Computed values

- sodium indium telluride NaInTe₂ (I4/mcm, No. 140): MACE-MPA-0 (machine-learned potential) volume 32.4 Å³ per atom [lab value: volume = 31.53 Å³/atom (diffraction)]
- zinc-blende AlP: revPBE volume 21.2 Å³ per atom